[PET-MAD-S 1.6 (machine-learned potential)] YPd₂Pb₂ (space group I4/mmm) (remark: doubtful: it relaxed to a cell whose proportions differ from the given one's by over 8%): cell volume per atom = 23.5 Å³/atom
[rev-vdW-DF2] α-SnSe: cell volume per atom = 27.3 Å³/atom [expt.: SnSe (Fm-3m): volume = 27.27 Å³/atom (diffraction)]
[SevenNet-l3i5 (machine-learned potential)] MnAgCu2 (space group R-3m), at 15 GPa: cell volume per atom = 12.6 Å³/atom
[PBEsol] L12 Pd3Sn (space group Pm-3m): cell volume per atom = 15.7 Å³/atom [expt.: volume = 15.71 Å³/atom (diffraction)]